compound	symmetry	case	functional	remark	result	measured
Sc2O3	R-3c	-	r²SCAN	-	electronic permittivity 4.39; ionic permittivity 14.6; refractive index 2.10; birefringence 0.073; reflectance below the gap 0.125; electronic polarisability 7.39 Å³ per formula unit	Sc2O3 (Ia-3): electronic permittivity = 3.96 (square of refractive index); Sc2O3 (cubic, Ia-3): refractive index = 1.9943 (at 589 nm)
GaSr2GeN	P2_1/m	-	HSE06 + SOC	-	undoped conductivity over relaxation time (best conducting, 300 K) 0.00055 ×10¹⁸ per Ω m s; undoped conductivity over relaxation time (best conducting, 600 K) 0.19 ×10¹⁸ per Ω m s; undoped conductivity over relaxation time (best conducting, 900 K) 1.7 ×10¹⁸ per Ω m s; undoped conductivity over relaxation time (second, 300 K) 0.00011 ×10¹⁸ per Ω m s; undoped conductivity over relaxation time (second, 600 K) 0.036 ×10¹⁸ per Ω m s; undoped conductivity over relaxation time (second, 900 K) 0.30 ×10¹⁸ per Ω m s	-
SrMgIr2Si	P4/nmm	-	PBEsol + SOC	-	highest phonon energy 55 meV	-
FeSeO4F	C2/c	600 K	r2SCAN+U	-	lattice thermal conductivity (a) 2.5 W/(m K); lattice thermal conductivity (b) 1.2 W/(m K); lattice thermal conductivity (c) 2.3 W/(m K)	-
Mn2Sr2BaSi4O14	C2	-	r2SCAN+U	-	rms displacement at 298 K (Ba, a) 0.082 Å; rms displacement at 298 K (Ba, b) 0.084 Å; rms displacement at 298 K (Ba, c) 0.088 Å; rms displacement at 298 K (Sr, a) 0.081 Å; rms displacement at 298 K (Sr, b) 0.079 Å; rms displacement at 298 K (Sr, c) 0.080 Å	-
LiCa2C3H	P4/mbm	-	r²SCAN	-	volume 12.3 Å³/atom	volume = 12.48 Å³/atom (150 K, diffraction)
NbAg3S4	P-43m	-	r2SCAN+rVV10 and r2SCAN	signs depend on the cell's orientation	piezoelectric strain coefficient (d14) -5.0 pC/N	-
ordered Cd0.5Zn0.5O	P-4m2	-	r²SCAN	-	energy above hull 74 meV/atom; cohesive energy 3.43 eV/atom; density 6.28 g/cm³	-
Al2MnTeO8	Cmmm	-	r2SCAN+U	-	rms displacement at 298 K (Te, a) 0.042 Å; rms displacement at 298 K (Te, b) 0.050 Å; rms displacement at 298 K (Te, c) 0.041 Å; rms displacement at 298 K (O, a) 0.066 Å; rms displacement at 298 K (O, b) 0.067 Å; rms displacement at 298 K (O, c) 0.057 Å	-
Hf7CeO16	P1	-	r²SCAN	-	refractive indices for light polarised (at θ = 28° from z and φ = −155° from x) 2.223; refractive indices for light polarised (at θ = 62° from z and φ = 28° from x) 2.228; refractive indices for light polarised (at θ = 89° from z and φ = −63° from x) 2.274	-
K2MgC2O6	R-3m	p-type carriers	r2SCAN + SOC	-	highest power factor over relaxation time (300 K) 9.1 ×10¹⁰ W/(m K² s); highest power factor over relaxation time (600 K) 18 ×10¹⁰ W/(m K² s); highest power factor over relaxation time (900 K) 27 ×10¹⁰ W/(m K² s)	-
alpha-Mo3Gd2O12	-	300 K	r²SCAN	-	median free path (heat carriers) 2.0 nm; median speed (heat carriers) 1.8 km/s; median lifetime (heat carriers) 1.2 ps	-